First-principles data

K3Cu3P2 (R-3m) was studied in r²SCAN, where its mass per unit volume equals 3.32 g/cc, its energy relative to competing phases equals -48 meV atom⁻¹ and its cohesive energy per atom equals 3.04 eV/atom.

Within r2SCAN+D4, Cl4H4NP (P21) is found to have a cell volume per atom of 18.1 Å³/atom.

Within r²SCAN, ZnTa2O6 (P42/mnm) is found to have a computed E_gap of 3.45 eV. When ZnTa2O6 (Pbcn) is measured, the band gap is 4.36 eV.

Cs3Au3SbP (R3m) was studied in HSE06, where its computed E_gap equals 1.81 eV.

Within RPBE against the same mixture relaxed again, Li4Fe2Zr2O9 (Cmmm) (compare: mixture) is found to have a RPBE formation energy with respect to the mixture of competing phases of 5 meV atom⁻¹.

Br2Cl4W (C2/m) was studied in HSEsol, where its formation energy from the elements equals -0.75 eV/atom.

Within r2SCAN+U+rVV10, V2O3F3 (Pm) is found to have a mass per unit volume of 3.66 g/cc and an energy relative to competing phases of 118 meV atom⁻¹.

CuO6Si2Sr (P4/m) was studied in r²SCAN, where its largest atomic magnetic moment equals 0.67 μ_B, its net magnetization equals 0.00 T and its energy by which FM order is favored over the best competing order equals -7 meV per magnetic atom.

BeCrF6 (C2) was studied in r2SCAN+U, where its largest atomic magnetic moment equals 1.56 μ_B, its net magnetization equals 0.22 T and its energy by which FM order is favored over the best competing order equals -0.3 meV per magnetic atom.

AuHo6Pt (Amm2) was studied in r²SCAN (remark: 4f moments left out; the magnetic order is undecided), where its magnetic moment per atom equals 0.33 μ_B/atom.

α-lithium aluminium hydride was studied in derived from r2SCAN and from the RPA on formation and cohesion (on PBE's orbitals), where its formation-energy correction from the random phase approximation equals -0.01 eV/atom.

Within r²SCAN, Ti7W (Im-3m) is found to have a formation energy from the elements of 0.09 eV/atom.

F5PbTl3 (P4/nmm) was studied in r2SCAN+rVV10, where its bulk modulus B0 equals 24 GPa.

Within r²SCAN, Cu2SiS3 (Imm2) is found to have a cell volume per atom of 17.4 Å³/atom.

AgFHg4O4 (C2/c) was studied in r²SCAN, where its magnetic moment per atom equals 0.00 μ_B/atom.

Within r²SCAN, BiLa3O6 (P3m1) is found to have a computed E_gap of 3.44 eV.

NaSe2Zr (R-3m) was studied in r2SCAN+rVV10, where its magnetic moment per atom equals 0.00 μ_B/atom.

Cu13Se16Ti5 (I-42m) was studied in r2SCAN+rVV10 (remark: the magnetic order is undecided), where its magnetic moment per atom equals 0.03 μ_B/atom.

Within r²SCAN, BaHf2O6Sr (Pmc21) is found to have a cell volume per atom of 14.2 Å³/atom.

Within PBE, KMnSe2 (I-4m2) is found to have a mass per unit volume of 3.87 g/cc, an energy relative to competing phases of 111 meV atom⁻¹, a cohesive energy per atom of 3.19 eV/atom and a DOS at the Fermi level of 0.44 per eV per atom.

(Se4S4)(Cl2)4 (I4) was studied in r2SCAN+D4, where its mass per unit volume equals 2.37 g/cc.

N3NaSi2 (Cmc21) was studied in HSE06, where its computed minimum vertical gap between the valence and conduction bands equals 5.84 eV, its mass per unit volume equals 3.19 g/cc and its energy relative to competing phases equals -126 meV atom⁻¹.

MgTe (magnesium telluride) (F-43m) was studied in HSE06, where its computed E_gap equals 3.33 eV. Experiment gives it a band gap of 3.6 eV.

Within r2SCAN+U, F6FeMg (C2/m) is found to have a mass per unit volume of 3.29 g/cc.